rev-vdW-DF2 gives rhombohedral Al4C3 [R-3m] a volume of 11.6 Å³ per atom. As measured, it has a volume of 11.42 Å³/atom (diffraction).

rev-vdW-DF2 gives Ta3I7 [#64] a volume of 35.1 Å³ per atom. As measured, it has a volume of 33.87 Å³/atom (diffraction).

rev-vdW-DF2 predicts that vanadium(II) bromide [#12] (remark: open d shells are described poorly without a U) has a volume of 24.9 Å³ per atom.

rev-vdW-DF2 predicts that monoclinic HfO2 [P21/c] has a volume of 11.6 Å³ per atom. Experimentally, it has a volume of 11.53 Å³/atom (diffraction).

rev-vdW-DF2 predicts that RuZn3 [#139] has a volume of 13.7 Å³ per atom. Experimentally, it has a volume of 13.80 Å³/atom (293 K, diffraction).

rev-vdW-DF2 predicts that Ni23B6 [#225] has a volume of 9.7 Å³ per atom. When it is measured, the volume is 10.74 Å³/atom (diffraction).

rev-vdW-DF2 gives hexavanadium tridecaoxide [#12] (remark: open d shells are described poorly without a U) a volume of 11.4 Å³ per atom. In experiments on it, the volume is 11.49 Å³/atom (diffraction).

rev-vdW-DF2 gives Pt2B [P63/mmc] a volume of 12.9 Å³ per atom.

rev-vdW-DF2 gives low quartz (silicon dioxide) a volume of 12.6 Å³ per atom. In experiments on it, the volume is 12.58 Å³/atom (diffraction).

rev-vdW-DF2 predicts that hafnium trichloride [#193] (remark: has imaginary modes; open d shells are described poorly without a U) has a volume of 26.0 Å³ per atom.

rev-vdW-DF2 gives V8N [#136] a volume of 12.3 Å³ per atom.

rev-vdW-DF2 predicts that NiBr2 [R-3m] (remark: open d shells are described poorly without a U) has a volume of 23.3 Å³ per atom. As measured, NiBr2 (R-3m) has a volume of 24.21 Å³/atom (diffraction).